| Formula | Space group | Case | Functional | Remark | Result | experiment |
|---|---|---|---|---|---|---|
| HfZn$_2$O$_4$ | No. 12 | N$_\text{O}$ defect (3-fold site), substituted fraction x = 1/20 | r2SCANh | - | calculated largest E$_g$ near the Fermi energy 2.597 eV; calculated highest occupied to lowest unoccupied eigenvalue gap 2.597 eV; net μ$_{spin}$ per cell 1 μB; maximum atom-resolved spin moment 0.656 μB | - |
| VIn$_2$ZnO$_6$ | No. 1 | - | DFT (PBEsol) | - | calculated largest E$_g$ near the Fermi energy 1.729 eV; calculated highest occupied to lowest unoccupied eigenvalue gap 0.000 eV | - |
| ordered Mg$_{0.875}$Zn$_{0.125}$O | No. 8 | - | HSE12 | - | calculated largest E$_g$ near the Fermi energy 5.159 eV; calculated highest occupied to lowest unoccupied eigenvalue gap 5.159 eV | - |
| monoclinic wolframite scandium orthoniobate | - | - | LC-ωPBE | - | calculated largest E$_g$ near the Fermi energy 10.82 eV; calculated highest occupied to lowest unoccupied eigenvalue gap 10.82 eV | band gap = 4.8 eV (monoclinic wolframite-type, powder, UV-vis diffuse reflectance) |
| SrGeN$_2$ | No. 14 | V$_\text{N}$ (q = 0) defect (3-fold site), cell size N$_{atoms}$ = 32 | hybrid DFT (HSE06) | - | calculated largest E$_g$ near the Fermi energy 1.222 eV; calculated highest occupied to lowest unoccupied eigenvalue gap 1.023 eV; net μ$_{spin}$ per cell 1 μB; maximum atom-resolved spin moment 0.114 μB | - |
| BiO2 | P-1 | Ir substituting for Bi (6-fold site), 1 in 12 | hybrid DFT (HSE06) | doubtful | calculated largest E$_g$ near the Fermi energy 0.920 eV | undoped BiO2 (C2/c): optical gap = 2.0 eV (at an unstated temperature) |
| ordered Mg$_{0.4}$Cd$_{0.6}$S$_{0.2}$Te$_{0.8}$ | No. 8 | Be$_\text{Mg}$ defect, substituted fraction x = 1/6 | hybrid DFT (HSE06) | - | calculated largest E$_g$ near the Fermi energy 1.765 eV; calculated highest occupied to lowest unoccupied eigenvalue gap 1.765 eV | - |
| SnS2 | I41/amd | Si substituting for Sn, 1 in 8 | DD-r2SCANH | - | calculated largest E$_g$ near the Fermi energy 2.181 eV; calculated highest occupied to lowest unoccupied eigenvalue gap 2.181 eV | undoped SnS2 (2H, P-3m1): band gap = 2.2 eV (indirect) |
| MnMgTeO$_6$ | No. 149 | V$_\text{O}$ (q = 0) defect, cell size N$_{atoms}$ = 27 | r2SCAN+rVV10 | not the ground state | calculated largest E$_g$ near the Fermi energy 1.128 eV; calculated highest occupied to lowest unoccupied eigenvalue gap 1.128 eV | - |
| LuSi2NbO8 | I-4 | neutral O vacancy (site 1 of 2), 60-atom cell | DFT (r2SCAN) | - | calculated largest E$_g$ near the Fermi energy 1.715 eV; calculated highest occupied to lowest unoccupied eigenvalue gap 1.241 eV | - |
| AlGa$_2$PAs$_2$ | No. 5 | - | DFT (PBEsol) | - | calculated largest E$_g$ near the Fermi energy 1.222 eV; calculated highest occupied to lowest unoccupied eigenvalue gap 1.222 eV | - |
| Ag2TeS | Pc | neutral S vacancy, 32-atom cell | MGGAC | - | calculated largest E$_g$ near the Fermi energy 0.970 eV; calculated highest occupied to lowest unoccupied eigenvalue gap 0.970 eV | - |
| MgFe2O4 | P2/m | Ru substituting for Fe, 1 in 8 | hybrid DFT (HSE06) | - | calculated largest E$_g$ near the Fermi energy 2.030 eV; calculated highest occupied to lowest unoccupied eigenvalue gap 2.030 eV; net μ$_{spin}$ per cell 2 μB; maximum atom-resolved spin moment 4.014 μB | - |
| TiMg$_2$SiN$_4$ | No. 31 | - | hybrid DFT (HSE06) | - | calculated largest E$_g$ near the Fermi energy 4.060 eV; calculated highest occupied to lowest unoccupied eigenvalue gap 4.060 eV | - |
| monoclinic ZrO2 | P21/c | - | hybrid DFT (HSE06) | - | calculated largest E$_g$ near the Fermi energy 5.292 eV; calculated highest occupied to lowest unoccupied eigenvalue gap 5.292 eV | band gap = 5.83 eV (monoclinic, direct) |
| Rb2ReFCl5 | I4mm | neutral F vacancy, 36-atom cell | DFT (r2SCAN) | - | calculated largest E$_g$ near the Fermi energy 0.913 eV; calculated highest occupied to lowest unoccupied eigenvalue gap 0.913 eV | - |